crystal, space group, system, experiment, method, result
Ba₃Ag₂O₅, "Cmcm, #63", -, -, r²SCAN, formation energy -1.9 eV/atom
Cu₃Al₂W₂O₁₂, "Pn-3, #201", (100) facet, -, r2SCAN+U, ionization potential 6.4 eV
Sc3InS6, R3, -, -, "the study of doping limits (r2SCAN, against HSE06's band edges)", n-type pinning energy below the CBM 0.10 eV; VBM-referenced Fermi energy at the hole-doping limit 0.70 eV; larger of the n-type and p-type doping limits 0.70 eV
Ba2Ge5N8, Pmn21, -, -, r2SCAN+rVV10, compression modulus 136 GPa
CaBi4O9, P2/c, -, -, r²SCAN, magnetic moment 0.0 μ_B/atom
Rh₁₅IrAs₈, "P-42m, #111", -, -, r²SCAN, G 81 GPa; tensile modulus 216 GPa
ordered Cs₀.₅K₀.₅Al₃O₂N₂, "C222, #21", -, -, r²SCAN, formation energy -2.1 eV/atom
CsCa2Cu9As5, P-6m2, -, -, r²SCAN, γ (most stable face and termination) 0.38 J m⁻²; work function Φ for the most stable facet and termination 1.43 eV
LaAl(BO₃)₂, "R-3, #148", -, -, "r2SCAN+U, at the ground state's structure", Ce(III) 5d level depth below EC (est.) 0.99 eV
Ir₄SnSb₃, "Pmmn, #59", -, -, r²SCAN, formation energy -0.2 eV/atom
As₂Se₃, "Cc, #9", -, As2Se3 (amorphous): optical gap 1.73 eV (optical absorption and reflectivity), HSE06, calculated Eg 1.9 eV
MnNi₁₅Cu₄, "P-1, #2", -, -, r²SCAN, formation energy 0.0 eV/atom
LuCuSeS, "P3m1, #156", -, -, GGA-PBEsol, compression modulus 82 GPa
Ru₃Ga, "P6₃/mmc, #194", -, -, r²SCAN, compression modulus 250 GPa
Bi₂₅BO₄₀, "P23, #195", -, -, "r2SCAN, with faces that a learned potential relaxed and DFT didn't", "nanoparticle formation energy ΔEf at a size of 5 nm, using slab models relaxed only with a machine-learned interatomic potential -1.215 eV/atom"
Ti₈P₉, "P6₃/mmc, #194", -, -, r²SCAN, formation energy -1.2 eV/atom
KNi₂Al₂Ge₂SbO₁₂, "P-1, #2", -, -, r2SCAN+U, volumetric mass density 4.26 g/cm³; formation energy with respect to competing phases 24 meV per atom
RhSn₁₂Ge₂TaO₃₂, "Fmmm, #69", -, -, HSE06, volume 12 Å³ per atom
monoclinic GaTe, -, -, volume 29.94 Å³/atom (diffraction), r2SCAN+D4, volume 31 Å³ per atom
ScTi2W4C7, R-3m, -, -, r²SCAN, G 218 GPa; tensile modulus 533 GPa
beta-UO₂(SO₄), -, (101) facet, -, r²SCAN, ionization potential 8.5 eV
1T-GeS₂, "P-3m1, #164", "scheme: MBD-FI, parts: layers", -, HSE06+TS, HSE06 exfoliation energy E_exf with TS dispersion correction 17.9 meV/Å²
GaSbO₄, "I4₁md, #109", -, -, r2SCAN+rVV10, compression modulus 220 GPa
KHf₂₀HTe₈, "P1, #1", -, -, r2SCAN+rVV10, formation energy -0.5 eV/atom